Computed values

Crystal	Space group	Method	Result	experimental value
BiInTe3	R3m	HSE06 with spin-orbit coupling	band gap with spin-orbit coupling in HSE06 0.00 eV	-
Cs2O5Te2	Amm2	HSE06 with spin-orbit coupling	band gap with spin-orbit coupling in HSE06 2.97 eV; spin splitting at the valence edge in HSE06 15 meV; Rashba coefficient of the valence edge in HSE06 0.24 eV Å; share of the valence edge's spins on one axis in HSE06 51 %; overall share of the valence edge's spins on one axis in HSE06 50 %; spin splitting at the conduction edge in HSE06 24 meV	-
AgI3Pb2Se	P3m1	HSE06 with spin-orbit coupling	band gap with spin-orbit coupling in HSE06 1.08 eV; spin splitting at the valence edge in HSE06 0.000 meV; Rashba coefficient of the valence edge in HSE06 0.00 eV Å; spin splitting at the conduction edge in HSE06 6 meV; Rashba coefficient of the conduction edge in HSE06 0.28 eV Å; share of the conduction edge's spins on one axis in HSE06 50 %	-
Ga2H4N2Te11	P1	HSE06 with spin-orbit coupling	band gap with spin-orbit coupling in HSE06 1.05 eV; spin splitting at the valence edge in HSE06 165 meV; spin splitting at the conduction edge in HSE06 68 meV; valley splitting of the valence edge in HSE06 165 meV; excess of the least direct gap over the band gap with spin-orbit coupling in HSE06 0.16 eV	-
Se3SnTl4	I4cm	HSE06 with spin-orbit coupling	band gap with spin-orbit coupling in HSE06 0.48 eV; spin splitting at the valence edge in HSE06 0.000 meV; Rashba coefficient of the valence edge in HSE06 0.02 eV Å; spin splitting at the conduction edge in HSE06 20 meV; Rashba coefficient of the conduction edge in HSE06 0.51 eV Å; share of the conduction edge's spins on one axis in HSE06 50 %	-
Bi3I2LiO4	Amm2	HSE06 with spin-orbit coupling	band gap with spin-orbit coupling in HSE06 1.94 eV; spin splitting at the valence edge in HSE06 9 meV; spin splitting at the conduction edge in HSE06 282 meV; Rashba coefficient of the conduction edge in HSE06 1.92 eV Å; share of the conduction edge's spins on one axis in HSE06 83 %; overall share of the conduction edge's spins on one axis in HSE06 59 %	-
Cl6Cs2Hf	P-3m1	HSE06 with spin-orbit coupling	band gap with spin-orbit coupling in HSE06 5.47 eV; spin splitting at the valence edge in HSE06 0.000 meV; Rashba coefficient of the valence edge in HSE06 0.00 eV Å; spin splitting at the conduction edge in HSE06 0.000 meV; Rashba coefficient of the conduction edge in HSE06 0.00 eV Å; valley splitting of the valence edge in HSE06 0.000 meV	Cl6Cs2Hf (Fm-3m): optical gap 5.6 eV (powder, photoluminescence excitation maximum of the intrinsic 375 nm emission)
AuGaP4	C2221	HSE06 with spin-orbit coupling	band gap with spin-orbit coupling in HSE06 0.67 eV; spin splitting at the valence edge in HSE06 14 meV; Rashba coefficient of the valence edge in HSE06 0.34 eV Å; share of the valence edge's spins on one axis in HSE06 99 %; overall share of the valence edge's spins on one axis in HSE06 93 %; spin splitting at the conduction edge in HSE06 40 meV	-